Computed values

Crystal & Symmetry & Case & experiment & Method & Cell volume per atom [Å³ per atom] \\
\hline
fluorite-type magnesium fluoride & - & - & MgF2 (P42/mnm): volume 10.87 Å³/atom (diffraction) & DFT (PBE) & 10.4 \\
Cu3AgBr4 & P-43m, #215 & - & - & DFT (PBE) & 25.5 \\
hexagonal gallium nitride & - & +1.5% uniaxial strain parallel to [11-20] & unstrained GaN (P63mc): volume 11.52 Å³/atom (diffraction) & PET-OMat-S (machine-learned potential) & 11.9 \\
Cd5SeTe4 & R3m & -3.6% biaxial strain in the (0001) plane & - & bond-order (force field) & 31.2 \\
K4AsI & I4/mmm & - & - & DFT-LDA & 39.6 \\
KBr & P63/mmc & - & KBr (Fm-3m): volume 35.69 Å³/atom (diffraction) & DFT (PBEsol) & 43.1 \\
L10 PtNi & P4/mmm, #123 & under 4 GPa & - & WC & 12.7 \\
InF3 & Pm-3m & - & InF3 (R-3c): volume 15.19 Å³/atom (diffraction) & DFT (PBE) & 18.4 \\